## Ru3Cu in P-6m2, No. 187
MACE-MPA-0 (machine-learned potential) results
compression modulus: 255 GPa

## Al3PN2 in P3m1, No. 156
DFT-PBEsol results
compression modulus: 129 GPa

## beryllium telluride (BeTe) in F-43m, No. 216, at 6 GPa
DFT-PBEsol results
compression modulus: 84 GPa
experiment: BeTe (zinc blende (B3), F-43m) at ambient pressure: bulk modulus = 66.8 GPa (powder, 300 K)

## 4H-carbon
PET-OMAD-S (machine-learned potential) results
compression modulus: 426 GPa
experiment: C (diamond, Fd-3m): bulk modulus = 443 GPa